First-principles data

At the vdW-DF-cx level, triclinic Ga2HgSeTe3 (P1, No. 1) shows a mean electron mass of 0.08 electron masses.
According to DFT-PBEsol, orthorhombic Al2GaN3 (Immm, No. 71) (+1.5% (010) biaxial strain, out-of-plane dimension fixed) has a calculated band gap of 2.41 eV. Measurements on Al2GaN3 (alloy, P63mc) find a band gap of 4.87 eV (film, optical transmittance and reflectance).
According to DFT-PBEsol, LaTiAlGe2 (I-4m2) (remark: without LO-TO splitting) has a top optical phonon of 305 cm⁻¹.
According to MACE-MPA-0 (machine-learned potential), tetragonal In2Mg6O (P4/mmm, No. 123) has a lowest optical phonon at the zone centre (negative if imaginary) of 73.40 cm⁻¹.
At the DFT-r2SCAN level, cubic PtZrBa2O6 (Fm-3m, No. 225) (remark: doubtful) shows a hole mass (harmonic mean over directions) of 1.942 m_e.
At the DFT-PBEsol level, Ti2WNi (P4/mmm) shows an elastic constant C13 of 126.9 GPa, an elastic constant C33 of 280.9 GPa, an elastic constant C44 of 65.02 GPa, a Poisson's ratio (Hill average) of 0.350, a longitudinal speed of sound in a polycrystal of 5.230 km/s and a transverse speed of sound in a polycrystal of 2.512 km/s.
At the MS2 level, Zr2HfC2N (P-3m1) shows an energy of formation of -1.31 eV per atom.
According to DFT-r2SCAN, orthorhombic Al2GaLa2Ge (Amm2, No. 38) has a calculated band gap of 0.00 eV.
At the DFT-r2SCAN level, L12 CrPd3 (Pm-3m) shows a volume of 14.8 Å³ per atom.
According to rigid-ion Morse (force field), cubic Mg3BaO4 (Pm-3m, No. 221) has an elastic Debye temperature of 497.4 K.
At the DFT-r2SCAN level, Mg3Hf2TiIr3Al3 (Imm2) (+1.5% biaxial strain in the (001) plane) shows a longest distance from Al to its first shell of neighbours of 3.245 Å and a strain normal to the (001) plane of -1.797 %.
At the DFT-PBEsol level, rhombohedral Zn3CaSeTe3 (R3m, No. 160) (under 2 GPa) shows a calculated smallest direct gap of 1.435 eV.
According to DD-RSH-CAM, orthorhombic Hg2MgTe3 (Imm2, No. 44) (under 6 GPa) has a calculated band gap of 1.57 eV.
At the PBEsol on HSE06 bands + spin-orbit coupling level, rhombohedral MgCaS2 (R-3m, No. 166) shows an electron mobility at 300 K (mean over directions) of 76.40 cm²/(V s), an electron mobility at 300 K (in the basal plane) of 76.80 cm²/(V s), an electron mobility at 300 K (along c) of 75.60 cm²/(V s), a hole mobility at 300 K (mean over directions) of 36.08 cm²/(V s), a hole mobility at 300 K (in the basal plane) of 22.79 cm²/(V s) and a hole mobility at 300 K (along c) of 62.66 cm²/(V s).
At the r²SCANh level, trigonal Al3P2As (P3m1, No. 156) (uniaxially strained by +0.75% along [1-100]) shows a calculated band gap of 2.15 eV.
At the RS-DDH level, chalcostibite CuSbS2 (Pnma) (-2.4% uniaxial strain along [010], other dimensions held) shows a calculated smallest direct gap of 1.667 eV. In the lab, unstrained CuSbS2 (orthorhombic chalcostibite, Pnma) shows a smallest direct gap of 1.41 eV (powder, UV-VIS-NIR diffuse reflectance).
At the DFT-r2SCAN level, tetragonal Bi2GeS (I-42d, No. 122) (lattice parameters set to Tl2GeS values) shows a mean distance to the nearest neighbour of 2.692 Å and a mean distance from the Bi site to its 4 nearest neighbours of 2.702 Å.
According to DFT-r2SCAN, tetragonal RhLaAsF (P4/nmm, No. 129) has a calculated band gap of 0.00 eV.
At the r²SCAN+rVV10 level, orthorhombic Hg2Mn2MgTe5 (Imm2, No. 44) (lattice parameters set to MgCd2Hg2Te5 values) shows a largest spin moment on one atom of 4.618 μB.
According to DFT-r2SCAN, trigonal barium zincate (BaZnO2) (P3121, No. 152) has a mean electronic relative permittivity of 3.873, a long-wavelength refractive index (mean over directions) of 1.968 and a birefringence (extraordinary less ordinary index) of 0.012.
At the r²SCAN+rVV10 level, tetragonal RhCa2N2 (I4/mmm, No. 139) shows a volume of 15.7 Å³ per atom.
According to DFT-r2SCAN, monoclinic CdMgSeTe (Cc, No. 9) has a volume of 30.8 Å³ per atom.
According to DFT-HSE06, rhombohedral yttrium orthoaluminate (YAlO3) (R-3c, No. 167) (+2.4% (0001) biaxial strain, out-of-plane dimension fixed) has a mean distance to the nearest neighbour of 1.991 Å, a shortest distance from Al to its first shell of neighbours of 1.923 Å and a longest distance from Al to its first shell of neighbours of 1.923 Å.
According to DFT-r2SCAN, monoclinic Sn7Ge6Pb3 (Pm, No. 6) has a calculated band gap of 0.00 eV.
According to DFT-r2SCAN, rhombohedral Zn2Hg2CdS5 (R3m, No. 160) has an energy of formation of -0.62 eV per atom.
According to HSE12s, Mn3Pb (P63/mmc) has a net moment of 3.48 μB per atom.
At the PET-MAD-S 1.6 (machine-learned potential) level, trigonal Bi2GaIn (P3m1, No. 156) (remark: without LO-TO splitting) shows a top optical phonon of 184 cm⁻¹.
At the HLE17 level, triclinic GaBrCl2 (P1, No. 1) (lattice parameters set to InBrCl2 values) shows a calculated band gap of 2.96 eV.
At the DFT-r2SCAN level, HfNb2WO10 (P4mm) (remark: doubtful) shows a hole mass (harmonic mean over directions) of 0.599 m_e.
At the rigid-ion Morse (force field) level, thortveitite-type scandium pyrogermanate (C2/m, No. 12) ((100) biaxial strain, ε = +1.5%) shows a volume of 12.8 Å³ per atom.
At the r²SCAN+SOC level, Cd7S4TeSe2 (Cm) (remark: doubtful: it includes the strain energy of another functional's geometry) shows an energy of formation of -0.75 eV per atom.
At the DFT-r2SCAN level, cubic SrTeF6 (Fm-3m, No. 225) (remark: without LO-TO splitting) shows a top optical phonon of 568 cm⁻¹.